Computed values

Within DFT (PBEsol), AgIn (P-3m1) is found to have a cell volume per atom of 20.5 Å3/atom. CaSrTa2O6 (P4/mmm) was studied in DFT (PBEsol), where its cell volume per atom equals 12.8 Å3/atom. rhombohedral ordered In₀.₅Ga₀.₂₅Al₀.₂₅P (R3m) was studied in DFT-LDA, where its cell volume per atom equals 22.3 Å3/atom. rhombohedral PtTe (R-3m) was studied in PBE+D3(BJ), where its cell volume per atom equals 22.2 Å3/atom. Experimentally, it has a volume of 22.65 Å³/atom (diffraction). Within DFT-LDA, orthorhombic GeS (Pnma) (+2.4% biaxial strain in the (100) plane) is found to have a cell volume per atom of 19.6 Å3/atom. When unstrained GeS (Pnma) is measured, the volume is 20.48 Å³/atom (diffraction). Within PET-MAD-S 1.6 (machine-learned potential), rhombohedral NiAgAsCl (R3m) ((0001) biaxial strain, ε = -0.75%) is found to have a cell volume per atom of 17.9 Å3/atom. orthorhombic Ru₃MoHf₂Si₃ (Amm2) was studied in r2SCAN meta-GGA, where its cell volume per atom equals 15.0 Å3/atom. Within rigid-ion Morse (force field), orthorhombic ordered Mg₀.₅Zn₀.₅O (Pmn2₁) (-2.4% [001] uniaxial strain) is found to have a cell volume per atom of 11.8 Å3/atom. Within rVV10, rhombohedral ScGeSbTe₄ (R3m) ((0001) biaxial strain, ε = +2%) is found to have a cell volume per atom of 32.1 Å3/atom. Within PET-OMat-S (machine-learned potential), tetragonal Cu₃Ir₃V₂ (P-4m2) (external pressure of 5 GPa) is found to have a cell volume per atom of 12.9 Å3/atom. Within SevenNet-0 (machine-learned potential), trigonal NiCo₂Ge₆ (P-3m1) is found to have a cell volume per atom of 15.4 Å3/atom. Within Stillinger-Weber (force field), tetragonal ordered Hg₀.₅Zn₀.₅Te (P-4m2) is found to have a cell volume per atom of 30.9 Å3/atom. Within DFT (PBE), tetragonal Al₄Ni₉Cr₃ (P4/mmm) is found to have a cell volume per atom of 11.9 Å3/atom. Within DFT (PBEsol), PtCoSi2 (P4/mmm) is found to have a cell volume per atom of 12.3 Å3/atom. Within DFT (PBEsol), LaGaO3 (Imma) (+1.5% biaxial strain in the (010) plane) is found to have a cell volume per atom of 11.9 Å3/atom. In the lab, unstrained LaGaO3 (Pnma) shows a volume of 11.78 Å³/atom (diffraction). Within DFT (PBE), Ge2SSe (R-3m) (at 2 GPa) is found to have a cell volume per atom of 20.6 Å3/atom. Within r2SCAN meta-GGA, rhombohedral ordered Sc₀.₅Al₀.₅N (R-3m) is found to have a cell volume per atom of 9.9 Å3/atom. Within DFT (PBEsol), trigonal Zn₃Cd₃S₅Se (P3m1) (+1% [11-20] uniaxial strain) is found to have a cell volume per atom of 22.5 Å3/atom. Within DFT (PBEsol), tetragonal NbHfSr₂O₆ (P4/mmm) is found to have a cell volume per atom of 13.4 Å3/atom. Within PET-OMAD-S (machine-learned potential), rhombohedral ordered Ge₀.₃Si₀.₇ (R3m) is found to have a cell volume per atom of 20.7 Å3/atom. rock salt barium sulfide was studied in DFT (PBEsol), where its cell volume per atom equals 32.2 Å3/atom. When it is measured, the volume is 32.58 Å³/atom (diffraction). Within PET-OMAD-S (machine-learned potential), high tridymite (silica) (+0.8% [0001] uniaxial strain) is found to have a cell volume per atom of 17.2 Å3/atom. When unstrained SiO2 (P63/mmc) is measured, the volume is 15.23 Å³/atom (diffraction). Within DFT (PBEsol), rhombohedral ordered MnTe₀.₇₅Se₀.₂₅ (R-3m) (-0.75% [0001] uniaxial strain) is found to have a cell volume per atom of 21.6 Å3/atom. Within Tersoff (force field), rhombohedral Ge₃Si₁₁ (R3m) (+0.5% [0001] uniaxial strain) is found to have a cell volume per atom of 20.6 Å3/atom.